Simulation summary

DFT (PBEsol) run on CrB in Cmcm finished: lattice parameter a = 2.892 Å, lattice parameter b = 7.774 Å, c-axis length = 2.894 Å, mass per unit volume = 6.411 g/cm^3, mean nearest-neighbour distance = 1.953 Å; vs experimental value: a = 2.96, b = 7.81, c = 2.94 Å (diffraction, on the paper's own axes), density 6.2 g/cm³ (single crystal)
DFT (r2SCAN) run on LaGaAsBi in C222_1, at 0.5 GPa finished: lattice parameter a = 4.296 Å, lattice parameter b = 22.87 Å, c-axis length = 4.319 Å, mass per unit volume = 7.711 g/cm^3, mean nearest-neighbour distance = 2.870 Å, shortest La–X distance (X in the first shell) = 3.214 Å
DFT (r2SCAN) run on ZnHgSeTe in Pmn2_1, -1% uniaxial strain along [100] finished: lattice parameter a = 4.256 Å, lattice parameter b = 8.745 Å, c-axis length = 6.117 Å, mass per unit volume = 6.893 g/cm^3, mean nearest-neighbour distance = 2.571 Å, shortest Hg–X distance (X in the first shell) = 2.687 Å
r2SCAN+rVV10 run on Nb3WS7Te in Pm, +2.4% biaxial strain in the (001) plane finished: lattice parameter a = 5.928 Å, lattice parameter b = 3.425 Å, c-axis length = 12.50 Å, mass per unit volume = 5.328 g/cm^3, mean nearest-neighbour distance = 2.486 Å, shortest W–X distance (X in the first shell) = 2.408 Å
r2SCAN+D3(BJ) run on C7H8Se in P2_1, at 0.5 GPa finished: lattice parameter a = 5.461 Å, lattice parameter b = 4.764 Å, c-axis length = 12.54 Å, mass per unit volume = 1.759 g/cm^3, mean nearest-neighbour distance = 1.152 Å, shortest H–X distance (X in the first shell) = 1.081 Å
hybrid DFT (HSE06) run on Te in P3_121 finished: lattice parameter a = 4.657 Å, c-axis length = 5.799 Å, mass per unit volume = 5.837 g/cm^3, mean nearest-neighbour distance = 2.794 Å, shortest Te–X distance (X in the first shell) = 2.794 Å, distance from tellurium to the furthest atom in its first coordination sphere = 2.794 Å; vs experimental value: a = 4.457, c = 5.927 Å (hexagonal), density 6.1 g/cm³
r2SCAN+rVV10 run on TaMo2VSe8 in P3m1, +1.5% uniaxial strain along [11-20] finished: lattice parameter a = 3.359 Å, c-axis length = 25.94 Å, mass per unit volume = 6.850 g/cm^3, mean nearest-neighbour distance = 2.536 Å, shortest Mo–X distance (X in the first shell) = 2.536 Å, distance from molybdenum to the furthest atom in its first coordination sphere = 2.550 Å
DFT (r2SCAN) run on GaAl3Au2Rh4Mn2Ti4 in Fmm2, +3% uniaxial strain along [010] finished: lattice parameter a = 8.475 Å, lattice parameter b = 8.748 Å, c-axis length = 12.36 Å, mass per unit volume = 9.113 g/cm^3, mean nearest-neighbour distance = 2.587 Å, shortest Al–X distance (X in the first shell) = 2.581 Å
DFT (r2SCAN) run on TiHfCa3O7 in I4mm, at 16 GPa finished: lattice parameter a = 3.863 Å, c-axis length = 19.18 Å, mass per unit volume = 5.321 g/cm^3, mean nearest-neighbour distance = 2.021 Å, shortest Ca–X distance (X in the first shell) = 2.139 Å, distance from calcium to the furthest atom in its first coordination sphere = 2.752 Å
DFT (PBEsol) run on AsP in C2/m finished: lattice parameter a = 6.719 Å, lattice parameter b = 3.627 Å, c-axis length = 6.300 Å, mass per unit volume = 4.818 g/cm^3, mean nearest-neighbour distance = 2.359 Å, angle β between the conventional lattice vectors a and c = 108.1 degrees
DFT (r2SCAN) run on Au2Ni6La4SiGe7 in I-42m, +1% biaxial strain in the (001) plane finished: lattice parameter a = 6.056 Å, c-axis length = 19.61 Å, mass per unit volume = 8.490 g/cm^3, mean nearest-neighbour distance = 2.587 Å, shortest Au–X distance (X in the first shell) = 2.563 Å, distance from gold to the furthest atom in its first coordination sphere = 2.564 Å
DFT (r2SCAN) run on GaZnCo4N2 in P-6m2 finished: lattice parameter a = 2.746 Å, c-axis length = 12.30 Å, mass per unit volume = 8.246 g/cm^3, mean nearest-neighbour distance = 2.069 Å